Computed values

formula, symmetry, system, method, result, observed
Ba2GeSe4, Ama2, -0.8% biaxial strain in the (001) plane, DFT-r2SCAN, calculated min. direct gap 2.320 eV, -
trigonal AlSiP, P3m1, uniaxial [0001] strain of -3%, WC, calculated min. direct gap 1.497 eV, -
tetragonal Ga4BAs5, I-4m2, uniaxial [100] strain of -1%, DFT-HSE06, calculated min. direct gap 1.159 eV; E(ε) − E(0) 0.922 meV per atom; uniaxial tensile stress (negative in compression) -1.422 GPa, -
tetragonal AgHg2InS4, I-42m, -, r2SCAN+D3(BJ), calculated min. direct gap 0.267 eV, -
orthorhombic Ra3BaO4, Cmmm, -, HISS+SOC, calculated min. direct gap 3.325 eV; hole effective mass mh* harmonically averaged over directions 0.739 mₑ; modulus of rigidity (Hill average) 35.39 GPa; VRH Young's modulus 91.72 GPa; Voigt-Reuss-Hill Poisson ratio ν_VRH 0.296; polycrystalline P-wave velocity 3.877 km s⁻¹, -
monoclinic Cs2Sn2BrCl5, Cm, -, DFT (LDA), calculated min. direct gap 2.538 eV, -
cubic strontium monoaluminate (SrAl2O4), Fd-3m, -, DFT-HSE06, calculated min. direct gap 5.439 eV, SrAl2O4 (P21): band gap = 6.5 eV
Al2B4N3P3, C222, "+3% uniaxial strain along [100], other dimensions held", MN12-SX, calculated min. direct gap 1.522 eV, -